First-principles data

## brizziite (sodium metaantimonate)
CHGNet 0.3.0 (machine-learned potential) results
average volume per atom: 13.6 Å^3/atom
measured: volume = 12.92 Å³/atom (diffraction)

## Co2 Fe2 Mn1 Ni1 Pd1 Pt1 (space group R3m)
MACE-MPA-0 (machine-learned potential) results
average volume per atom: 12.9 Å^3/atom

## Al2PAs (space group P3m1)
PBE results
average volume per atom: 22.2 Å^3/atom

## In4Ga2As2PSb3 (space group C2)
LDA results
average volume per atom: 28.0 Å^3/atom

## ordered W₀.₇₅Mo₀.₂₅Se₂ (space group Pm)
PBE+D3(BJ) results
average volume per atom: 20.3 Å^3/atom

## Ni3 Pd1 Pt2 Si3 (space group Amm2)
SevenNet-l3i5 (machine-learned potential) results
average volume per atom: 13.4 Å^3/atom

## Cd2 Mg3 O6 Zn1 (space group Pm)
PBEsol results
average volume per atom: 13.2 Å^3/atom

## ordered MoSe₁.₅Te₀.₅ (space group Pmc2₁)
PET-MAD-S 1.6+D3(BJ) (machine-learned potential) results
average volume per atom: 21.9 Å^3/atom

## Ir1 Mn3 (space group P6₃/mmc)
r2SCAN+rVV10 results
average volume per atom: 11.3 Å^3/atom

## disilver sulfide (space group Pn3̄m)
SevenNet-l3i5 (machine-learned potential) results
average volume per atom: 26.9 Å^3/atom
measured: Ag2S (P21/c): volume = 18.95 Å³/atom (diffraction)

## Li1 Sb1 Se2 (space group P2₁/m)
r2SCAN results
average volume per atom: 24.7 Å^3/atom

## C8 Nb4 Ta3 V1 (space group Cm)
r2SCAN results
average volume per atom: 11.3 Å^3/atom

## Cu2 Li1 Na1 Se4 Ti1 (space group P4̄2m)
MACE-MPA-0 (machine-learned potential) results
average volume per atom: 24.3 Å^3/atom

## ordered Sn₀.₂₅Ge₀.₇₅O₂ (space group P2)
PBEsol results
average volume per atom: 9.9 Å^3/atom

## beryllium difluoride (space group P6₂22)
PBEsol results
average volume per atom: 12.3 Å^3/atom
measured: volume = 12.43 Å³/atom (diffraction)

## zinc silicon nitride (space group R3̄m)
PBE results
average volume per atom: 8.8 Å^3/atom

## beta-indium(II) selenide
r2SCAN+D3(BJ) results
average volume per atom: 29.7 Å^3/atom

## B20 manganese monogermanide
PET-OMat-S (machine-learned potential) results
average volume per atom: 13.7 Å^3/atom

## wurtzite beryllium telluride
PBE results
average volume per atom: 22.7 Å^3/atom

## ordered InTe₀.₂₅Se₀.₅S₀.₂₅ (space group Cm)
PBE+D3(BJ) results
average volume per atom: 29.7 Å^3/atom

## Ga1 N8 Sc6 Y1 (space group P1̄)
SevenNet-0 (machine-learned potential) results
average volume per atom: 11.8 Å^3/atom

## 4H-carborundum
LDA results
average volume per atom: 10.1 Å^3/atom
measured: SiC (R3m): volume = 10.33 Å³/atom (diffraction)

## Al1 Ga1 S3 (space group R3c)
PBEsol results
average volume per atom: 17.5 Å^3/atom

## Hf1 Nb1 O8 Ti1 Zr1 (space group I4̄)
MACE-MPA-0 (machine-learned potential) results
average volume per atom: 11.2 Å^3/atom

## Ge1 N8 Si4 Zr1 (space group Pm)
GFN1-xTB (tight binding) results
average volume per atom: 12.0 Å^3/atom

## Al2 B2 N1 P3 (space group Imm2)
PBE+D3(BJ) results
average volume per atom: 15.4 Å^3/atom

## rock-salt zirconium(III) nitride (space group Fm3̄m)
r2SCAN results
average volume per atom: 12.1 Å^3/atom
measured: volume = 11.99 Å³/atom (diffraction)

## Al2 In1 P3 (space group P3m1)
PET-OMat-S+D3(BJ) (machine-learned potential) results
average volume per atom: 21.9 Å^3/atom

## InGaP2 (space group P3m1)
PBEsol results
average volume per atom: 22.7 Å^3/atom

## ordered Hf₀.₅Ti₀.₅CuSi₂ (space group P4mm)
PBE results
average volume per atom: 14.6 Å^3/atom

## Mo4Se7S (space group R3m)
GFN1-xTB (tight binding) results
remark: doubtful: it relaxed to a cell whose proportions differ from the given one's by over 8%
average volume per atom: 19.8 Å^3/atom

## ZrHf2TiO8 (space group C222)
PBE results
average volume per atom: 13.6 Å^3/atom